First-principles data

- Co3FeB4 [Pm, #6]: PET-OMat-S (machine-learned potential) polycrystalline shear modulus in the Voigt-Reuss-Hill approximation 134.6 GPa, isotropic Young's modulus in the Voigt–Reuss–Hill (VRH) scheme 348.9 GPa
- Co3Ni2Si10 [I4/mmm]: WC V/N 13 A^3/atom
- cubic ReO3 [Pm-3m], at 5 GPa: DFT-PBEsol cell length a 3.745 Å, ρ_calc 7.407 g/cc, average nearest-neighbor distance ⟨dNN⟩ 1.872 Å, distance from oxygen to the closest atom in its first coordination shell 1.872 Å, maximum first-shell O–neighbour separation r_max 1.872 Å, volumetric change -1.841 %; vs experiment: ReO3 (Pm-3m) at ambient pressure: density 7.43 g/cm³; ReO3 (simple cubic, Pm-3m) at ambient pressure: a = 3.734 Å
- CdCoO3 [C2/c, #15]: SevenNet-l3i5 (machine-learned potential) polycrystalline shear modulus in the Voigt-Reuss-Hill approximation 16.57 GPa, isotropic Young's modulus in the Voigt–Reuss–Hill (VRH) scheme 47.48 GPa, Voigt-Reuss-Hill Poisson ratio ν_VRH 0.432, speed of sound (longitudinal, polycrystalline) 4.708 km s⁻¹, shear sound speed (polycrystalline) 1.626 km s⁻¹, elastic Debye temperature θD 243.0 K
- bcc K: PBE+D3(BJ) density of states within about 0.2 eV of the Fermi energy 0.738 states/eV per atom, ⟨vF⟩ 8.206 10⁵ m/s, polycrystalline shear modulus in the Voigt-Reuss-Hill approximation 1.48 GPa, isotropic Young's modulus in the Voigt–Reuss–Hill (VRH) scheme 3.97 GPa, C11 4.75 GPa, C12 3.86 GPa; vs experiment: shear modulus 1.3 GPa (bcc), Young's modulus 3.5 GPa, C11 3.7 GPa (cubic, single crystal, 295 K), C12 3.14 GPa (A2, single crystal, 298 K, adiabatic)
- Au5Ag3 [I4/mmm, #139], (110)-plane biaxial strain: +2%, cell clamped out of plane: DFT-PBEsol (remark: doubtful: the k-mesh, or the interpolation on it, may be too coarse) density of states within about 0.2 eV of the Fermi energy 0.283 states/eV per atom
- 6H-SiC [P63mc, #186]: PBE+D3 V/N 10 A^3/atom; vs experiment: volume 10.36 Å³/atom (6-layer polytype, diffraction)
- MgO, (111)-plane biaxial strain: +4.5%, cell clamped out of plane: HSE06@PBE theoretical lowest direct band-gap energy E_dir 5.416 eV; vs experiment: unstrained MgO (Fm-3m): band gap 7.8 eV (direct)
- TiO2 [P3121, #152]: DFT-PBE ρ_calc 2.193 g/cc, average nearest-neighbor distance ⟨dNN⟩ 1.822 Å, cell length a 5.755 Å, c-axis length 6.323 Å, ⟨d⟩ from the Ti site to its 4 NNs 1.822 Å; vs experiment: TiO2 (phase not stated): density 4.24 g/cm³ (given as specific gravity)
- ordered Hf0.5Zr0.5O2 [R-3m, #166], pressurized to 4.5 GPa: HSE06@PBE theoretical lowest direct band-gap energy E_dir 5.610 eV
- Cu3Au-type Zn3Ti: optB88-vdW E_form -0.2 eV atom⁻¹
- Ga2PSb [R3m]: DFT-PBEsol E_form -0.2 eV atom⁻¹